How well do first-principles methods describe Cr2Te4O11 (P21/c)?

### Volume
| source | value | notes |
|---|---|---|
| r2SCAN+U | 15.14 Å³/atom | calculated |
| r2SCAN | 15.1 Å³/atom | calculated |
| expt. | 14.93 Å³/atom | diffraction |